Task: estimate the DFT (PBEsol) result for SrEuTi2O6 in Fm-3m (at p = 9 GPa).
Answer: volume 11.2 A^3/atom

Q: What does MACE-MPA-0 (machine-learned potential) give for ScTaV2Re2 in Imm2?
A: The volume is 16.3 A^3/atom.

Q: What does DFT-LDA give for ordered Mg0.5Zn0.5O in R-3m (uniaxial strain ε = +3% along [11-20])?
A: The volume is 9.3 A^3/atom.

Q: What does PET-OMat-S (machine-learned potential) give for BeCd2SSe2 in Imm2?
A: The volume is 23.8 A^3/atom.

Q: What does DFT (PBEsol) give for Ta3W2N5 in Amm2?
A: The volume is 10.4 A^3/atom.

Q: What does DFT (PBE) give for CoNi3Si4 in Pm (at p = 4 GPa)?
A: The volume is 11.8 A^3/atom.

Task: estimate the SevenNet-0 (machine-learned potential) result for Fe3SO6 in R3 (at p = 15 GPa).
Answer: volume 10.5 A^3/atom

Task: estimate the DFT (PBEsol) result for Co3Ni3Cd2N2 in Pmmm (uniaxial strain ε = +4.5% along [100]).
Answer: volume 11.1 A^3/atom

Task: estimate the PET-OMat-S+D3(BJ) (machine-learned potential) result for SO6I2 in C2/c.
Answer: volume 16.6 A^3/atom

Task: estimate the PET-OMat-S (machine-learned potential) result for ordered Si0.5Ge0.5 in P-6m2.
Answer: volume 22.0 A^3/atom

Task: estimate the MACE-MPA-0 (machine-learned potential) result for PbBiSbTe4 in I-4m2.
Answer: volume 36.1 A^3/atom

Task: estimate the rigid-ion Morse (force field) result for ordered Ge0.5Si0.5O2 in Cmmm (uniaxial strain ε = +2% along [010]).
Answer: volume 9.0 A^3/atom

Q: What does rev-vdW-DF2 give for trigonal Se in P3121?
A: The volume is 25.9 A^3/atom.
In the lab, Se (P3121) shows a volume of 27.26 Å³/atom (diffraction).

Q: What does AM05 give for InGa3PAs3 in Pm (uniaxial strain ε = -2.25% along [010])?
A: The volume is 23.7 A^3/atom.

Task: estimate the PBE+D3(BJ) result for HfZrTi2S8 in P3m1 (biaxial ε_∥ = +3%, (0001) plane).
Answer: volume 20.8 A^3/atom

Q: What does PET-MAD-S 1.6 (machine-learned potential) give for ordered Ge0.75Si0.25 in R-3m (biaxial ε_∥ = +0.5%, (0001) plane)?
A: The volume is 22.3 A^3/atom.

Task: estimate the PBE+D3(BJ) result for Ru2Br3I3 in Amm2 (+2.4% biaxial strain in the (100) plane).
Answer: volume 29.8 A^3/atom

Q: What does DFT-LDA give for WPCl in P-6m2 (at 2 GPa)?
A: The volume is 16.0 A^3/atom.

Task: estimate the DFT (PBE) result for LiBiHf2O6 in C2/m (biaxial ε_∥ = -1.6%, (001) plane).
Answer: volume 15.2 A^3/atom

Task: estimate the DFT-LDA result for defect chalcopyrite ZnIn2Te4.
Answer: volume 31.7 A^3/atom

Task: estimate the r2SCAN meta-GGA result for TaMo in Cmmm.
Answer: volume 16.7 A^3/atom

Task: estimate the PET-OMat-S (machine-learned potential) result for Ag2S in P21/m (remark: doubtful: it relaxed to a cell whose proportions differ from the given one's by over 8%).
Answer: volume 22.7 A^3/atom
Experiment gives Ag2S (P21/c) a volume of 18.95 Å³/atom (diffraction).

Q: What does DFT (PBEsol) give for SrPdO2 in P4/mmm (biaxial ε_∥ = +1%, (100) plane)?
A: The volume is 14.0 A^3/atom.

Task: estimate the PET-OMAD-S (machine-learned potential) result for Pb3CdSSe3 in R3m (biaxial ε_∥ = +2%, (0001) plane).
Answer: volume 26.5 A^3/atom

Q: What does DFT (PBEsol) give for Y2InGaO6 in P-6m2?
A: The volume is 13.2 A^3/atom.

Q: What does r2SCAN meta-GGA give for Mo3P in I-42m (-1.2% biaxial strain in the (001) plane)?
A: The volume is 14.3 A^3/atom.
When unstrained Mo3P (I-42m) is measured, the volume is 14.46 Å³/atom (173 K, diffraction).

Task: estimate the DFT (PBE) result for PtPd2Ni3Si3 in Amm2.
Answer: volume 12.8 A^3/atom

Q: What does SevenNet-l3i5 (machine-learned potential) give for HfWN2 in P-3m1 (biaxial ε_∥ = +1%, (10-10) plane)?
A: The volume is 11.4 A^3/atom.

Q: What does DFT (PBE) give for ordered In0.5Al0.5N in P3m1 (biaxial ε_∥ = +1%, (0001) plane)?
A: The volume is 13.5 A^3/atom.

Task: estimate the PET-OMat-S (machine-learned potential) result for MoRu2Al in Fm-3m.
Answer: volume 14.2 A^3/atom

Q: What does DFT (PBEsol) give for Sc2AlBi3 in P-6m2?
A: The volume is 26.6 A^3/atom.

Q: What does MACE-MPA-0 (machine-learned potential) give for Zr2GeSiO8 in Pm?
A: The volume is 11.0 A^3/atom.